Formula & Symmetry & System & experiment & Method & Remark & Result \\
\hline
VRu2Ga & Fm-3m & - & - & LDA & - & formation energy -0.45 eV/atom \\
Ag2ZnSiSSe3 & Cm & (100) biaxial strain, ε∥ = -2.4%, ε⊥ = 0 & - & r²SCAN & - & calculated smallest direct gap 1.286 eV \\
CeLiGe & P63/mmc & - & - & PBEsol+SOC & - & density of states within about 0.2 eV of the Fermi level 2.428 states/eV per atom; largest spin moment on one atom 0.557 μB; largest orbital moment on one atom, in size 0.451 μB \\
Ti2Pt2GeSn & R3m & - & - & rSCAN & - & hole mass (harmonic mean over directions) 0.706 m_e \\
Zr4Al3 & P6/mmm & - & density 5.3 g/cm³ (theoretical density), a = 5.43, c = 5.39 Å & r²SCAN & - & density 5.363 g/cm³; mean distance to the nearest neighbour 2.794 Å; lattice constant a 5.442 Å; lattice constant c 5.382 Å; mean distance from the Zr site to its first shell of neighbours 3.194 Å \\
YPt4CuGa2 & P4/mmm & - & - & GGA-PBEsol & - & volume 15.5 Å³/atom \\
NbWVC3 & Amm2 & - & - & HISS & - & calculated band gap 0.00 eV \\
Cs4Sn4BrCl11 & Pm & - & - & r2SCAN+D3(BJ) & doubtful: it includes the strain energy of another functional's geometry & formation energy -1.69 eV/atom \\
Co4Ni2Pt3 & C2/m & - & - & GGA-PBEsol & - & net magnetic moment 1.03 μB/atom \\
Y2Rh4AlGa3 & Amm2 & - & - & MACE-MPA-0 (machine-learned potential) & without LO-TO splitting & highest zone-center phonon frequency 335 cm-1 \\
Zr6GaSb & Pm-3 & - & - & GGA-PBEsol & - & bulk modulus 111 GPa \\
aluminum diboride & P6/mmm & - & - & LDA & - & lowest optical phonon at the zone centre (negative if imaginary) 301.2 cm⁻¹ \\
Sc2VZn & P4/mmm & - & - & PBEsol+DMFT & not the ground state & largest lasting moment of a d shell in the paramagnet 1.684 μB; largest instantaneous moment of a d shell 2.541 μB; mass enhancement of the quasiparticles 1.982 \\
Ag2MnInO4 & C2/m & - & - & HSE & - & net magnetic moment 0.00 μB/atom \\
W2Ru5Al & Amm2 & - & - & PET-OMAD-S (machine-learned potential) & - & lowest optical phonon at the zone centre (negative if imaginary) 76.63 cm⁻¹ \\
AgCd2GaTe4 & Pmn21 & - & - & GGA-PBEsol & - & formation energy -0.29 eV/atom \\
CaGaTaO5 & C2/c & - & - & r²SCAN & - & static dielectric constant 30.4 \\
Ca3W2O9 & R-3m & - & - & r²SCAN & - & volume 12.0 Å³/atom \\
stannous chloride & C2/m & - & - & vdW-DF-cx & - & lowest optical phonon at the zone centre (negative if imaginary) 35.09 cm⁻¹ \\
LaBiFeAlO6 & R3 & - & - & WC & not the ground state & largest spin moment on one atom 3.775 μB \\
Ta2MoN3 & R32 & - & - & RPA@r2SCAN & - & formation energy -0.94 eV/atom \\
SrHfV2O8 & P-3m1 & - & - & GGA-PBEsol & - & shear modulus (Hill average) 26.79 GPa; Young's modulus (Hill average) 71.88 GPa; elastic constant C11 136.8 GPa; elastic constant C12 71.70 GPa; elastic constant C13 41.62 GPa \\
BaSrCa2Zn2Te6 & Amm2 & - & - & r²SCAN & - & mean electron effective mass 0.37 m_e \\
TiS & P-6m2 & - & TiS (R-3m): volume 14.86 Å³/atom (diffraction) & r2SCAN+D3(BJ)-ATM & - & volume 14.6 Å³/atom \\